Calculated properties

| crystal | space group | system | method | remark | cell volume per atom [Å³ per atom] | measured |
|---|---|---|---|---|---|---|
| ZnAg$_{2}$GeS$_{4}$ | No. 82 | - | DFT (LDA) | - | 20 | - |
| scandium gallium oxide ScGaO$_{3}$ | No. 161 | - | revPBE | - | 11 | - |
| potassium barium iodide KBaI$_{3}$ | No. 62 | - | DFT-PBE | - | 51 | - |
| palladium cobalt nickel silicide Pd$_{3}$Co$_{2}$NiSi$_{3}$ | No. 6 | - | SevenNet-l3i5 (machine-learned potential) | - | 13 | - |
| strontium titanium trioxide (SrTiO$_{3}$) | No. 194 | - | rigid-ion Morse (force field) | - | 13 | SrTiO3 (Pm-3m): volume = 11.91 Å³/atom (diffraction) |
| AlBN2 | P-6m2 | - | DFT (LDA) | - | 10 | - |
| lead platinum hafnium oxide PbPtHfO$_{4}$ | No. 107 | - | rVV10 | - | 15 | - |
| orthorhombic strontium tin oxide | No. 62 | -1% uniaxial deformation along [010] | DFT-PBE | - | 14 | unstrained SrSnO3 (Pnma): volume = 13.13 Å³/atom (diffraction) |
| TiNiGe2 | Pmn21 | -2.25% biaxial strain in the (001) plane | DFT-r2SCAN | - | 14 | - |
| dicalcium stannate (Ca$_{2}$SnO$_{4}$) | No. 55 | -1% uniaxial deformation along [001] | PET-MAD-S 1.6+D3(BJ) (machine-learned potential) | - | 13 | unstrained Ca2SnO4 (Pbam): volume = 13.02 Å³/atom (diffraction) |
| lead metastannate (PbSnO$_{3}$) | No. 99 | - | MS2 | - | 14 | PbSnO3 (Fd-3m): volume = 15.39 Å³/atom (diffraction) |
| ReSeO6 | P6/mmm | at 3 GPa | SevenNet-l3i5 (machine-learned potential) | - | 14 | - |
| TaAl2 | Cmmm | - | RPBE | - | 16 | - |
| fcc elemental tantalum | - | - | revPBE | - | 19 | Ta (P-421m): volume = 18.34 Å³/atom (diffraction) |
| W-Ti-Al compound WTiAl$_{10}$ | No. 149 | - | DFT-PBEsol | - | 16 | - |
| AuCu3-type In$_{3}$Y | No. 221 | - | DFT (LDA) | - | 23 | volume = 24.33 Å³/atom (diffraction) |
| In2AlN2Sb | Imm2 | - | PET-OMat-S (machine-learned potential) | - | 20 | - |
| GeSi$_{2}$ | No. 156 | +1% uniaxial deformation along [0001] | DFT-PBEsol | - | 21 | - |
| cobalt palladium boride Co$_{3}$PdB$_{2}$ | No. 42 | +3% uniaxial deformation along [001] | DFT-PBEsol | - | 9 | - |
| vanadium tungsten nitride VWN$_{2}$ | No. 166 | - | DFT-PBE | doubtful | 10 | - |
| δ-titanium(II) hydride | No. 225 | biaxially strained by -2.25% in the (110) plane | DFT-r2SCAN | - | 7 | unstrained TiH2 (Fm-3m): volume = 7.42 Å³/atom (diffraction) |
| lithium magnesium fluoride Li$_{6}$MgF$_{8}$ | No. 225 | - | PET-MAD-S 1.6 (machine-learned potential) | - | 9 | - |
| strontium aluminum zirconium oxide SrAl$_{2}$ZrO$_{6}$ | No. 44 | - | DFT-PBE | - | 11 | - |
| NaCr4Mn3O12 | Im-3 | - | PBE+U | - | 10 | - |
| Ag-In-Sn compound Ag$_{6}$InSn | No. 123 | biaxially strained by -4.5% in the (001) plane | r²SCAN+D3(BJ) | - | 18 | - |
| lanthanum indium antimonide LaInSb | No. 109 | - | DFT-PBE | - | 32 | - |
| lithium mercury phosphide LiHgP | No. 216 | biaxially strained by +3% in the (111) plane | PET-MAD-S 1.6+D3(BJ) (machine-learned potential) | - | 19 | - |
| ordered Sn$_{0.75}$Si$_{0.25}$O$_{2}$ | No. 148 | +2% uniaxial deformation along [11$\bar{2}$0] | MACE-MPA-0 (machine-learned potential) | - | 10 | - |
| Ru$_{2}$BiAsO$_{6}$ | No. 146 | biaxially strained by -0.5% in the (0001) plane | MACE-MPA-0 (machine-learned potential) | doubtful: it relaxed to a cell whose proportions differ from the given one's by over 8% | 13 | - |
| rock-salt GeSe | Fm-3m | - | DFT-PBEsol | - | 21 | GeSe (Pnma): volume = 22.91 Å³/atom (diffraction) |
| AlBNP | No. 156 | - | rev-vdW-DF2 | - | 12 | - |
| potassium manganese hydride KMnH$_{3}$ | No. 221 | - | DFT-PBEsol | - | 12 | - |